{"formula": "Co₃NiTi₄", "sg": "#229", "xc": "GGA-PBE", "volume per atom [Å³ per atom]": 13.4}
{"formula": "ordered In₀.₆Ga₀.₄P", "sg": "#119", "case": "ε = +2.4% along [100], all other strain components zero", "xc": "GGA-PBE", "average electron effective mass [m0]": 0.05}
{"formula": "GaAlAsSb", "sg": "R3m", "case": "+2% uniaxial strain along [0001], other dimensions held", "xc": "GGA-PBEsol", "calculated band gap Eg [eV]": 0.24}
{"formula": "Sn4Se5S3", "sg": "Cm", "xc": "r2SCAN+D3(BJ)", "mh* (harmonic average over directions) [m0]": 0.764}
{"formula": "CuCrO₂", "sg": "#12", "experimental value": "CuCrO2 (R-3m): ordered moment 2.8 μB (single crystal, for Cr, 5 K, neutron diffraction)", "xc": "GGA-PBE", "largest single-site spin moment (m_max) [μB]": 2.742}
{"formula": "GaAlSb2", "sg": "P-4m2", "xc": "GGA-PBEsol", "energy relative to the Cm phase [meV atom⁻¹]": -5.48}
{"formula": "KC", "sg": "Immm", "xc": "GGA-PBEsol", "remark": "doubtful", "a [Å]": 4.674}
{"formula": "ordered Sn₀.₅Si₀.₅O₂", "sg": "#14", "case": "uniaxially strained by +2% along [100]", "xc": "TPSS", "average electron effective mass [m0]": 0.28}